spinel Mg$_2$SiO$_4$ by r2SCAN meta-GGA -> computed band-gap energy 5.87 eV [experimental value: Mg2SiO4 (forsterite, Pnma): optical gap 7.5 eV (single crystal, onset of absorption, possibly excitonic, band gap may be higher, optical transmission)]
rock-salt PbSe (Fm-3m), +4.5% strain applied along the [001] axis by DFT-LDA (remark: doubtful: the gap is so narrow that the bands may be crossed or inverted) -> computed band-gap energy 0.06 eV [experimental value: unstrained PbSe (Fm-3m): band gap 0.28 eV (300 K, direct)]
ilmenite-type MgGeO$_3$, at 8 GPa by HSE06@PBE -> computed band-gap energy 6.16 eV [experimental value: MgGeO3 (Pbca) at ambient pressure: optical gap 5.68 eV (polycrystal, 295 K, diffuse reflectance)]
Al$_2$Ru (I4/mmm) by r2SCAN meta-GGA -> computed band-gap energy 0.00 eV [experimental value: Al2Ru (Fddd): band gap 0.3 eV (polycrystal, 95% dense, Arrhenius fit of resistivity above 500 K)]
VFeSb (F-43m), at 8 GPa by GGA-PBEsol -> computed band-gap energy 0.32 eV
δ-SnAu by PBE+D3(BJ) -> computed band-gap energy 0.00 eV [experimental value: band gap 0 eV (B8_1, a metal, no gap)]
BiTlS$_2$ (R-3m) by HSE06 hybrid DFT -> computed band-gap energy 0.67 eV [experimental value: band gap 0.4 eV]
zinc-blende GaAs (F-43m), at 1.5 GPa by GGA-PBE -> computed band-gap energy 0.33 eV [experimental value: GaAs (sphalerite, F-43m) at ambient pressure: band gap 1.42 eV (298 K)]
orthorhombic FeSe$_2$, under biaxial strain of +2.4% in the (100) plane by GW (G₀W₀@PBE) -> computed band-gap energy 0.55 eV [experimental value: unstrained FeSe2 (Pnnm): band gap 0.9 eV]
zinc-blende AlAs (F-43m), under biaxial strain of -0.75% in the (001) plane by GW (G₀W₀@PBE) -> computed band-gap energy 1.96 eV [experimental value: unstrained AlAs (cubic, F-43m): band gap 2.16 eV (indirect)]
AlScN$_2$ (P-4m2) by HSE03 -> computed band-gap energy 3.16 eV
zinc-blende AlP (F-43m) by HSE06@PBE -> computed band-gap energy 2.31 eV [experimental value: band gap 2.43 eV (zinc blende, 298 K)]